Relaxed structures from a DFT study of Sr on Ga's site in GaP (F-43m)

They can include metastable forms and reference structures, such as a clean host or a free molecule. Learned potentials proposed many of the starting structures, and made any amorphous part.

A periodic cell (Ga26P27Sr, charge +1), relaxed in HSE06 with forces of up to 0.12 eV/Å left:
54
Lattice="-8.178 0 8.178 0 8.178 8.178 -8.178 8.178 0" pbc="T T T"
Ga -2.769 0.51 2.744
Ga -5.523 2.941 2.679
Ga -8.276 5.403 2.985
P -4.094 4.194 4.076
P -6.839 6.87 4.107
P -9.491 9.723 4.189
Ga -5.248 0.168 5.236
Ga -2.697 2.943 5.504
Ga -10.829 5.342 5.491
Ga -5.485 5.484 5.467
Ga -8.198 8.211 5.477
P -6.815 4.056 6.799
P -9.533 6.802 6.8
P -4.125 6.872 6.82
P -12.171 9.595 6.756
P -6.85 9.607 6.83
P -9.503 12.5 6.905
Ga -5.567 2.563 8.127
Ga -13.508 5.499 8.078
Ga -10.879 8.188 8.146
Ga -8.175 5.424 8.157
Ga -5.5 8.21 8.175
Ga -8.205 10.988 8.184
Ga -3.005 5.405 8.258
Sr -8.341 15.301 8.323
P -15.121 9.409 9.446
P -9.543 4.093 9.527
P -6.816 6.801 9.515
P -12.257 6.863 9.518
P -9.524 9.559 9.509
P -4.212 9.724 9.468
P -12.384 12.062 9.511
P -6.921 12.496 9.486
P -10.328 14.709 10.314
Ga -8.125 2.703 10.805
Ga -5.504 5.344 10.81
Ga -13.675 8.242 10.849
Ga -10.883 5.506 10.868
Ga -8.159 8.189 10.862
Ga -10.923 10.835 10.91
P -11.981 14.762 11.967
P -9.533 6.868 12.24
P -6.768 9.593 12.159
P -14.995 12.206 12.215
P -12.286 9.493 12.27
P -9.525 12.064 12.372
Ga -8.094 5.502 13.488
Ga -13.626 10.888 13.606
Ga -10.867 8.244 13.658
Ga -8.143 10.742 13.73
P -14.57 14.92 14.553
P -12.234 12.202 14.979
P -9.461 9.408 15.103
Ga -10.82 10.88 16.284

A periodic cell (Ga26P27Sr, net moment 1 μB), relaxed in HSE06:
54
Lattice="-8.178 0 8.178 0 8.178 8.178 -8.178 8.178 0" pbc="T T T"
Ga -5.479 2.831 2.697
Ga -2.796 0.191 2.775
Ga -8.215 5.39 2.879
P -4.093 4.154 4.073
P -6.831 6.854 4.085
P -9.527 9.626 4.111
Ga -5.373 0.158 5.357
Ga -10.899 5.458 5.449
Ga -2.716 2.831 5.456
Ga -5.477 5.481 5.452
Ga -8.199 8.207 5.452
P -6.825 4.095 6.807
P -9.542 6.829 6.807
P -4.108 6.852 6.807
P -12.237 9.615 6.811
P -6.831 9.577 6.811
P -9.517 12.383 6.834
Ga -13.503 5.425 8.124
Ga -5.538 2.673 8.188
Ga -2.891 5.4 8.193
Ga -8.184 5.456 8.169
Ga -10.9 8.206 8.152
Ga -5.472 8.206 8.175
Ga -8.19 10.95 8.165
Sr -8.225 15.478 8.252
P -9.548 4.098 9.528
P -6.822 6.83 9.525
P -12.268 6.857 9.521
P -15.064 9.483 9.475
P -9.54 9.573 9.521
P -4.136 9.624 9.512
P -12.357 12.183 9.535
P -6.854 12.381 9.497
P -10.077 14.625 10.06
Ga -8.149 2.699 10.823
Ga -10.895 5.494 10.874
Ga -5.464 5.459 10.879
Ga -8.174 8.205 10.878
Ga -13.663 8.253 10.866
Ga -10.922 10.899 10.905
P -9.543 6.858 12.249
P -6.827 9.607 12.218
P -14.989 12.213 12.189
P -12.257 15.012 12.24
P -12.275 9.529 12.262
P -9.553 12.176 12.348
Ga -8.144 5.433 13.486
Ga -13.628 10.909 13.609
Ga -10.882 8.252 13.65
Ga -8.202 10.84 13.704
P -14.58 14.747 14.561
P -12.202 12.206 14.972
P -9.484 9.468 15.058
Ga -10.838 10.867 16.312

A periodic cell (Ga26P27Sr, charge -1), relaxed in HSE06:
54
Lattice="-8.178 0 8.178 0 8.178 8.178 -8.178 8.178 0" pbc="T T T"
Ga -2.738 0.058 2.735
Ga -5.47 2.784 2.721
Ga -8.251 5.481 2.782
P -4.109 4.142 4.096
P -6.841 6.87 4.085
P -9.556 9.599 4.092
Ga -5.409 0.094 5.405
Ga -8.228 2.752 5.492
Ga -2.738 2.787 5.463
Ga -10.938 5.487 5.458
Ga -5.475 5.52 5.46
Ga -8.206 8.226 5.455
P -6.82 4.132 6.814
P -9.555 6.845 6.82
P -4.098 6.865 6.828
P -12.283 9.612 6.841
P -6.829 9.575 6.824
P -9.567 12.335 6.851
Ga -10.829 2.68 8.164
Ga -5.481 2.781 8.227
Ga -13.515 5.363 8.18
Ga -8.187 5.483 8.184
Ga -2.793 5.486 8.24
Ga -10.918 8.218 8.171
Ga -5.463 8.221 8.198
Ga -8.192 10.947 8.18
P -9.553 4.12 9.546
P -12.29 6.86 9.537
P -14.976 9.602 9.539
P -9.555 9.58 9.547
P -4.096 9.594 9.546
P -6.853 12.337 9.547
P -6.823 6.844 9.555
P -12.31 12.297 9.571
P -9.689 14.935 9.674
Ga -8.174 2.71 10.853
Ga -10.916 5.493 10.9
Ga -8.179 8.217 10.909
Ga -13.652 8.272 10.906
Ga -10.923 10.946 10.92
Ga -5.467 5.493 10.95
P -15.031 12.213 12.208
P -12.242 15.083 12.248
P -9.551 6.858 12.273
P -12.268 9.565 12.282
P -6.84 9.608 12.273
P -9.561 12.281 12.313
Ga -8.209 5.391 13.536
Ga -13.638 10.935 13.63
Ga -10.892 8.263 13.66
P -14.353 14.384 14.338
P -9.494 9.536 15.01
P -12.18 12.188 15.015
Sr -15.963 15.758 16.097

A periodic cell (Ga26P27Sr, charge +1), relaxed in DD-RSH-CAM with forces of up to 0.18 eV/Å left:
54
Lattice="-8.178 0 8.178 0 8.178 8.178 -8.178 8.178 0" pbc="T T T"
Ga -2.768 0.52 2.742
Ga -5.529 2.951 2.674
Ga -8.279 5.403 2.99
P -4.094 4.195 4.077
P -6.837 6.874 4.103
P -9.487 9.731 4.195
Ga -5.237 0.172 5.225
Ga -2.692 2.953 5.511
Ga -10.831 5.342 5.489
Ga -5.486 5.487 5.467
Ga -8.198 8.21 5.477
P -6.813 4.054 6.798
P -9.533 6.801 6.799
P -4.122 6.876 6.817
P -12.167 9.599 6.755
P -6.852 9.61 6.83
P -9.499 12.516 6.912
Ga -5.578 2.549 8.126
Ga -13.507 5.502 8.077
Ga -10.879 8.188 8.146
Ga -8.175 5.422 8.157
Ga -5.5 8.21 8.174
Ga -8.206 10.992 8.185
Ga -3.011 5.406 8.261
Sr -8.343 15.285 8.325
P -15.144 9.383 9.425
P -9.544 4.09 9.528
P -6.815 6.8 9.516
P -12.259 6.866 9.52
P -9.523 9.561 9.509
P -4.218 9.732 9.464
P -12.392 12.053 9.508
P -6.928 12.512 9.482
P -10.326 14.713 10.312
Ga -8.122 2.693 10.796
Ga -5.502 5.344 10.813
Ga -13.681 8.247 10.843
Ga -10.883 5.506 10.868
Ga -8.159 8.189 10.862
Ga -10.924 10.835 10.911
P -11.979 14.772 11.964
P -9.536 6.871 12.243
P -6.767 9.596 12.155
P -14.999 12.201 12.213
P -12.286 9.488 12.27
P -9.522 12.055 12.38
Ga -8.092 5.505 13.487
Ga -13.625 10.887 13.605
Ga -10.86 8.25 13.665
Ga -8.141 10.727 13.74
P -14.572 14.934 14.555
P -12.232 12.197 14.982
P -9.441 9.383 15.127
Ga -10.811 10.871 16.281

A periodic cell (Ga26P27Sr, net moment 1 μB), relaxed in DD-RSH-CAM with forces of up to 0.20 eV/Å left:
54
Lattice="-8.178 0 8.178 0 8.178 8.178 -8.178 8.178 0" pbc="T T T"
Ga -5.484 2.838 2.692
Ga -2.793 0.201 2.772
Ga -8.215 5.389 2.884
P -4.094 4.154 4.073
P -6.828 6.859 4.081
P -9.524 9.632 4.114
Ga -5.374 0.169 5.358
Ga -10.901 5.46 5.445
Ga -2.711 2.839 5.461
Ga -5.476 5.483 5.451
Ga -8.198 8.206 5.452
P -6.824 4.094 6.806
P -9.542 6.827 6.807
P -4.105 6.857 6.803
P -12.233 9.622 6.814
P -6.831 9.577 6.81
P -9.512 12.395 6.838
Ga -13.498 5.426 8.124
Ga -5.548 2.664 8.189
Ga -2.897 5.4 8.193
Ga -8.184 5.454 8.169
Ga -10.9 8.205 8.152
Ga -5.472 8.205 8.174
Ga -8.19 10.95 8.165
Sr -8.226 15.454 8.254
P -9.549 4.097 9.529
P -6.821 6.829 9.525
P -12.271 6.861 9.525
P -15.09 9.459 9.45
P -9.541 9.574 9.521
P -4.139 9.63 9.508
P -12.362 12.178 9.534
P -6.859 12.392 9.491
P -10.08 14.623 10.063
Ga -8.147 2.691 10.814
Ga -10.896 5.495 10.875
Ga -5.46 5.461 10.882
Ga -8.174 8.204 10.878
Ga -13.67 8.261 10.859
Ga -10.923 10.9 10.906
P -6.83 9.614 12.214
P -14.99 12.21 12.184
P -12.256 15.022 12.24
P -9.547 6.863 12.251
P -12.274 9.526 12.262
P -9.552 12.171 12.355
Ga -8.145 5.434 13.481
Ga -13.627 10.91 13.608
Ga -10.874 8.26 13.658
Ga -8.204 10.83 13.715
P -14.58 14.75 14.561
P -12.196 12.202 14.973
P -9.459 9.443 15.085
Ga -10.828 10.858 16.31

A periodic cell (Ga26P27Sr, charge -1), relaxed in DD-RSH-CAM with forces of up to 0.19 eV/Å left:
54
Lattice="-8.178 0 8.178 0 8.178 8.178 -8.178 8.178 0" pbc="T T T"
Ga -2.733 0.065 2.73
Ga -5.474 2.789 2.719
Ga -8.255 5.484 2.782
P -4.109 4.143 4.096
P -6.84 6.872 4.082
P -9.555 9.603 4.095
Ga -5.413 0.099 5.409
Ga -8.231 2.746 5.5
Ga -2.736 2.79 5.466
Ga -10.941 5.487 5.458
Ga -5.475 5.522 5.46
Ga -8.206 8.225 5.455
P -6.82 4.132 6.813
P -9.556 6.845 6.819
P -4.096 6.867 6.826
P -12.283 9.616 6.844
P -6.829 9.576 6.824
P -9.567 12.341 6.856
Ga -10.818 2.67 8.164
Ga -5.488 2.778 8.228
Ga -13.512 5.359 8.179
Ga -8.187 5.483 8.185
Ga -2.794 5.49 8.242
Ga -10.919 8.217 8.171
Ga -5.463 8.22 8.198
Ga -8.192 10.947 8.181
P -9.555 4.122 9.546
P -12.295 6.863 9.538
P -14.994 9.584 9.518
P -9.556 9.581 9.549
P -4.099 9.599 9.545
P -6.858 12.344 9.546
P -6.822 6.843 9.556
P -12.313 12.297 9.571
P -9.677 14.949 9.662
Ga -8.176 2.702 10.845
Ga -10.918 5.495 10.899
Ga -8.18 8.216 10.91
Ga -13.657 8.277 10.902
Ga -10.924 10.947 10.921
Ga -5.467 5.494 10.956
P -15.035 12.208 12.204
P -12.24 15.091 12.248
P -9.555 6.862 12.275
P -12.267 9.563 12.284
P -6.843 9.612 12.272
P -9.56 12.28 12.317
Ga -8.211 5.391 13.534
Ga -13.638 10.936 13.63
Ga -10.886 8.268 13.668
P -14.346 14.377 14.332
P -9.47 9.515 15.03
P -12.174 12.181 15.017
Sr -15.955 15.742 16.092

A periodic cell (Ga26P27Sr, charge -1), relaxed in HSE06:
54
Lattice="-8.178 0 8.178 0 8.178 8.178 -8.178 8.178 0" pbc="T T T"
Ga -5.453 2.785 2.716
Ga -2.777 0.091 2.773
Ga -8.171 5.368 2.837
P -4.082 4.154 4.071
P -6.81 6.858 4.064
P -9.518 9.61 4.077
Ga -5.44 0.056 5.434
Ga -2.721 2.787 5.438
Ga -10.9 5.483 5.422
Ga -5.465 5.486 5.449
Ga -8.178 8.217 5.436
Ga -8.194 2.682 5.515
P -6.82 4.109 6.808
P -9.539 6.854 6.799
P -4.079 6.854 6.794
P -12.26 9.593 6.798
P -6.802 9.58 6.8
P -9.511 12.332 6.786
Ga -10.872 2.753 8.132
Ga -2.821 5.393 8.147
Ga -13.577 5.482 8.108
Ga -5.491 2.714 8.178
Ga -8.168 5.493 8.165
Ga -10.907 8.221 8.159
Ga -5.442 8.212 8.171
Ga -8.173 10.948 8.161
Sr -8.437 15.764 8.564
P -9.53 4.127 9.524
P -12.275 6.862 9.527
P -6.8 6.851 9.538
P -9.531 9.578 9.525
P -4.091 9.604 9.52
P -12.323 12.215 9.507
P -6.803 12.332 9.506
P -14.987 9.618 9.553
P -10.192 14.384 10.182
Ga -8.131 2.779 10.878
Ga -10.886 5.512 10.875
Ga -5.41 5.489 10.893
Ga -8.166 8.219 10.9
Ga -13.631 8.277 10.879
Ga -10.905 10.933 10.902
P -14.97 12.296 12.229
P -9.535 6.861 12.264
P -12.255 9.559 12.268
P -6.808 9.591 12.258
P -9.519 12.197 12.346
P -12.286 15.075 12.293
Ga -8.12 5.485 13.566
Ga -10.869 8.269 13.644
Ga -13.613 10.947 13.607
P -14.852 14.931 14.835
P -9.528 9.555 15.038
P -12.229 12.28 14.978

A periodic cell (Ga26P27Sr, charge -1), relaxed in DD-RSH-CAM:
54
Lattice="-8.178 0 8.178 0 8.178 8.178 -8.178 8.178 0" pbc="T T T"
Ga -5.456 2.788 2.709
Ga -2.771 0.096 2.768
Ga -8.172 5.362 2.845
P -4.081 4.148 4.069
P -6.815 6.864 4.062
P -9.513 9.616 4.072
Ga -5.443 0.064 5.438
Ga -2.715 2.789 5.439
Ga -10.901 5.486 5.417
Ga -5.458 5.494 5.441
Ga -8.182 8.22 5.436
Ga -8.193 2.675 5.53
P -6.812 4.118 6.801
P -9.538 6.85 6.799
P -4.08 6.858 6.8
P -12.261 9.601 6.798
P -6.804 9.582 6.798
P -9.504 12.338 6.787
Ga -10.861 2.75 8.128
Ga -2.823 5.389 8.147
Ga -13.575 5.485 8.103
Ga -5.504 2.708 8.177
Ga -8.169 5.486 8.166
Ga -10.904 8.225 8.153
Ga -5.443 8.216 8.175
Ga -8.174 10.947 8.162
Sr -8.443 15.729 8.577
P -9.538 4.133 9.531
P -6.799 6.847 9.535
P -12.272 6.869 9.52
P -15.007 9.594 9.536
P -9.532 9.578 9.527
P -4.086 9.611 9.516
P -12.33 12.209 9.504
P -6.806 12.34 9.501
P -10.208 14.368 10.198
Ga -8.128 2.777 10.868
Ga -10.891 5.52 10.879
Ga -5.405 5.49 10.893
Ga -8.16 8.221 10.896
Ga -13.632 8.278 10.875
Ga -10.906 10.935 10.9
P -14.968 12.295 12.224
P -9.53 6.867 12.261
P -12.253 9.56 12.268
P -6.81 9.598 12.259
P -12.287 15.084 12.293
P -9.52 12.187 12.356
Ga -8.116 5.489 13.563
Ga -10.866 8.268 13.648
Ga -13.612 10.948 13.608
P -14.861 14.944 14.844
P -12.223 12.279 14.976
P -9.51 9.528 15.059

A periodic cell (Ga26P27Sr, atomic moments summing to 0.6 μB), relaxed in r2SCAN:
54
Lattice="-8.178 0 8.178 0 8.178 8.178 -8.178 8.178 0" pbc="T T T"
Ga -5.479 2.827 2.7
Ga -2.823 0.153 2.797
Ga -8.232 5.423 2.85
P -4.105 4.155 4.083
P -6.84 6.858 4.086
P -9.55 9.609 4.112
Ga -5.4 0.187 5.385
Ga -2.724 2.826 5.456
Ga -10.908 5.46 5.455
Ga -5.485 5.496 5.456
Ga -8.21 8.208 5.455
P -6.827 4.098 6.808
P -9.548 6.826 6.816
P -4.11 6.855 6.814
P -12.246 9.626 6.827
P -6.839 9.571 6.815
P -9.53 12.379 6.835
Ga -13.486 5.391 8.14
Sr -8.106 15.482 8.133
Ga -5.528 2.704 8.205
Ga -2.868 5.434 8.213
Ga -8.183 5.457 8.173
Ga -10.906 8.207 8.154
Ga -5.481 8.205 8.181
Ga -8.196 10.95 8.163
P -9.543 4.093 9.533
P -6.827 6.828 9.537
P -12.27 6.85 9.522
P -15.046 9.496 9.479
P -9.545 9.573 9.523
P -4.138 9.607 9.526
P -12.341 12.211 9.546
P -6.859 12.372 9.502
P -9.972 14.743 9.955
Ga -8.165 2.676 10.827
Ga -10.903 5.482 10.878
Ga -5.47 5.459 10.895
Ga -8.179 8.206 10.883
Ga -13.664 8.251 10.872
Ga -10.92 10.908 10.908
P -9.546 6.85 12.247
P -6.841 9.619 12.224
P -14.998 12.187 12.183
P -12.271 9.529 12.261
P -9.559 12.207 12.334
P -12.291 15.02 12.276
Ga -8.163 5.402 13.472
Ga -13.629 10.898 13.615
Ga -10.885 8.248 13.651
Ga -8.219 10.869 13.695
P -14.477 14.628 14.459
P -9.488 9.48 15.044
P -12.188 12.18 14.982
Ga -10.834 10.849 16.334
